DFT results

## ordered NiGa0.5Al0.5 (space group Fm-3m), H interstitial (H_i)
r²SCAN results
total magnetic moment of the cell with one extra H atom relative to the pristine cell: 0.00 μ_B

## (001)-oriented LiTiO2 surface (space group I41/amd), slab: large
RPBE results
H adsorption energy (RPBE): 0.04 eV

## (121)-oriented TiNbCoNiSi2 surface (space group Pmc21), non-spin-polarized
r²SCAN results
surface formation energy: 2.54 J m⁻²

## cubic Laves phase CaNi2
r²SCAN results
remark: the magnetic order is undecided
maximum atomic magnetic moment μ_max: 0.25 μ_B
saturation magnetization: 0.10 T
absolute DOS spin polarization at EF: 16 %
energy change from FM to the most stable non-FM ordering: 3 meV per magnetic atom

## Ca5N3 (space group C2/c)
r2SCAN+rVV10 results
atomic volume: 19.5 A^3/atom

## Na2B5C2N3 (space group C2221), neutral N vacancy, N-rich
r²SCAN results
E_form: 6.68 eV

## Cr3Ir2Au2 (space group P4/mmm)
r²SCAN results
atomic volume: 14.8 A^3/atom

## orthorhombic ZnGeN2 (space group Pna21), Te on N's site
a hydrogen-like model (on r2SCAN's band mass) results
remark: a hydrogen-like estimate
distance of the deepest charge transition level from the closer band edge, calculated with HSE06: 0.03 eV
Te donor level below the conduction band minimum (HSE06): 0.03 eV

## Cu2CdSiSe2S2 (space group C2)
r2SCAN+rVV10 results
computed E_gap: 1.09 eV

## TiMnCo (space group Cmcm)
r²SCAN results
maximum atomic magnetic moment μ_max: 2.99 μ_B
saturation magnetization: 0.92 T
absolute DOS spin polarization at EF: 39 %
energy change from FM to the most stable non-FM ordering: 122 meV per magnetic atom

## ordered Li2BaGe0.8Si0.2O4 (space group I-4)
r²SCAN results
bulk modulus B: 85 GPa

## Nb3WIr2Pt6 (space group Pmm2)
GGA-PBEsol results
bulk modulus B: 297 GPa

## Rb2CaZn2Si2H10 (space group P-1)
a fit to the RPA's screening (on r2SCAN's bands) results
screening parameter μ: 1.13 Å⁻¹

## Cd2BeTe3 (space group Cmc21)
r2SCAN+rVV10 results
computed smallest valence-to-conduction band separation at the same k-point: 1.94 eV

## Ba2Sc8Mg3Ir5 (space group I4/mmm)
r²SCAN results
magnetic moment: 0.00 Bohr magnetons per atom

## paramelaconite (Cu4O3)
r²SCAN results
maximum atomic magnetic moment μ_max: 0.57 μ_B
saturation magnetization: 0.00 T
energy change from FM to the most stable non-FM ordering: -30 meV per magnetic atom
measured: ordered moment = 0.46 μB (for Cu, on Cu²⁺, the only magnetic site, by neutron diffraction, on a natural single crystal)

## Mg6Zn7SnTe7Se7 (space group R3)
HSEsol results
computed E_gap: 2.22 eV

## Hf3Pt3In2Sb (space group Imm2)
r²SCAN results
enthalpy of formation: -0.97 eV atom⁻¹

## Ni3SnGe (space group Pmma)
r²SCAN results
magnetic moment: 0.00 Bohr magnetons per atom

## (010)-oriented FeNi2Pd3 surface (space group Cmmm)
r²SCAN results
surface formation energy: 1.89 J m⁻²

## Co3Al2O6 (space group C2/m)
r2SCAN+U results
crystallographic density Dx: 5.18 g/cc
E_hull (compound itself excluded from the hull): 122 meV atom⁻¹

## Ga2GeS2 (space group P-3m1)
HSE results
computed E_gap: 0.67 eV

## AgZnAl (space group P-3m1), (10-12) surface
r²SCAN results
work function φ: 4.34 eV

## LaInTeO6 (space group P-31c)
r²SCAN results
crystallographic density Dx: 6.11 g/cc
E_hull (compound itself excluded from the hull): 11 meV atom⁻¹
cohesive energy per atom: 5.00 eV atom⁻¹

## (0001)-oriented RuRh surface (space group P-3m1)
RPBE results
N adsorption energy (RPBE): 0.32 eV
O adsorption energy (RPBE): 0.83 eV
difference in energy of adsorption (N minus O) at the GGA-RPBE level: -0.51 eV

## half-Heusler ScRhTe
r2SCAN+rVV10 results
magnetic moment: 0.00 Bohr magnetons per atom

## Bi2O2Se (space group I4/mmm), neutral missing Bi atom (VBi), at the Bi-rich extreme
r²SCAN results
E_form: 3.56 eV

## Zr3Ta2Ga3C (space group P63/mcm), (11-22) surface
GGA-PBEsol results
surface formation energy: 2.35 J m⁻²

## MnFe4Co2Al (space group Pmma)
r²SCAN results
crystallographic density Dx: 7.31 g/cc
cohesive energy per atom: 4.54 eV atom⁻¹
DOS at the Fermi level: 0.378 per eV per atom

## Zr2Al3C3Bi2 (space group P63/mmc)
r2SCAN+rVV10 results
crystallographic density Dx: 7.12 g/cc
E_hull (compound itself excluded from the hull): 114 meV atom⁻¹
cohesive energy per atom: 5.54 eV atom⁻¹
DOS at the Fermi level: 0.23 per eV per atom

## Y2PtTe2 (space group R-3m)
r²SCAN results
magnetic moment: 0.00 Bohr magnetons per atom

## Al4SiO8 (space group C2/m)
DD-RSH-CAM results
computed E_gap: 8.89 eV
measured: Al4SiO8 (mullite, Pbam): band gap = 7.7 eV (single crystal, electron energy loss)